Simulation summary

eta-phase (Nb₃Ni₂Si), (110) surface plane, no spin
functional: r²SCAN
surface energy per unit area: 2.58 J m⁻²

LiMoN₂ (space group R3m), (0001) surface plane, slab: large
functional: r²SCAN
r²SCAN adsorption energy of OH: -0.614 eV

CaGaP (space group Pnma)
functional: r2SCAN+rVV10
net magnetization: 0.00 μ_B/atom

tetraindium tritelluride (space group Pnnm), phosphorus interstitial defect
functional: r2SCAN+rVV10, against HSE06's band edges
position of the defect's donor level below E_CBM: 0.22 eV
acceptor energy level EA measured from the top of the valence band: 0.25 eV
ionisation energy of the defect's deepest level with respect to the closer band edge: 0.22 eV

Ge₃O₈Sn (space group Immm)
functional: HSE
calculated VBM–CBM gap: 3.37 eV

HZO (space group P1̄)
functional: r²SCAN
average volume per atom: 11.6 Å³/atom

Nb18Si6C5S (space group C2/m), no spin
functional: r²SCAN
average volume per atom: 14.8 Å³/atom

CGaMo₂ MAX phase, compare: mixture
functional: BEEF-vdW
E_f (BEEF-vdW): -0.102 eV per atom
σ(ΔEf) over the BEEF-vdW ensemble: 0.127 eV per atom
uncertainty in the energy above the competing-phase mixture: 29 meV per atom
fraction of ensemble samples in which its formation from the competing phases is energetically favourable: 38 %

Y5Ga3 (space group P63/mcm), (0001) surface
functional: r²SCAN
surface energy per unit area: 1.08 J m⁻²

Fe₈O₉ (space group P1̄)
functional: r2SCAN+U
formation enthalpy: -1.48 eV per atom

silver titanyl phosphate (space group Pna2₁)
functional: r²SCAN
net magnetization: 0.00 μ_B/atom

AgSi₃Tb₂ (space group Fmmm), (102) surface plane
functional: r²SCAN
surface energy per unit area: 1.16 J m⁻²

ClCsF₂ (space group R3̄m)
functional: r2SCAN+rVV10
formation enthalpy: -1.93 eV per atom

Cd₃HgSe₄ (space group P4̄3m)
functional: HSE06 with spin-orbit coupling where it matters, at 300 K
HSE06 hole DOS mass: 1.00 m_0

monoclinic YAM
functional: HSE
calculated minimum direct band gap: 6.09 eV
ρ_calc: 4.53 g cm⁻³
E_compound − E_competing phases: 13 meV per atom
observed: density 4.497 g/cm³ (ceramic, 99.5% dense, spark plasma sintered at 1800 C, Archimedes)

CdGa2SiN4 (space group I-42m)
functional: DD-r2SCANH with spin-orbit coupling
Eg^dir − Eg (DD-r2SCANH): 0.40 eV

B₂Pd₁₃ (space group P1̄), (012) surface plane
functional: r²SCAN
WF: 4.86 eV

BrN₃Rb₂ (space group P4/mbm)
functional: r2SCAN+rVV10
ρ_calc: 3.49 g cm⁻³
E_compound − E_competing phases: -7 meV per atom
atomization energy per atom: 3.74 eV per atom

Ca2V2O7 (space group C2/m)
functional: r²SCAN
average volume per atom: 14.7 Å³/atom

AsTe₃V₃ (space group P6₃/m)
functional: r²SCAN
G: 38 GPa
Young's modulus of elasticity: 88 GPa

B₆Cr₂Li (space group P6/mmm)
functional: GGA-PBEsol
average volume per atom: 7.4 Å³/atom

KLuZnSe3 (space group Cmcm), pH: 7
functional: a Pourbaix diagram (r2SCAN, with tabulated energies of ions and oxides)
Pourbaix decomposition energy at pH 7 and 1.23 V: 2.97 eV per atom
mole fraction of constituent elements other than O and H leached or evolved as gas at 1.23 V, pH 7: 100 %
V(O-containing solid products)/V(parent) at pH 7, E = 1.23 V: 0.0

CrN₂Ti (space group R3̄m)
functional: r2SCAN+rVV10
formation enthalpy: -1.46 eV per atom

Cd₅O₆Zn (space group C2/m), phosphorus interstitial defect
functional: the study of a defect (r2SCAN, against HSE06's band edges)
E_form (mid-gap Fermi level, growth conditions favoring the defect): -2.26 eV
midgap interstitial formation energy E_form relative to the elemental phase: -5.49 eV